Computed values

Crystal & Symmetry & Functional & Volume [Å³/atom] & lab value \\
\hline
CsCl-type MnRh & - & AM05 & 13.3 & volume = 14.10 Å³/atom (diffraction) \\
LiAgAl2Te2Se2 & C2, #5 & r²SCAN+rVV10 & 26.3 & - \\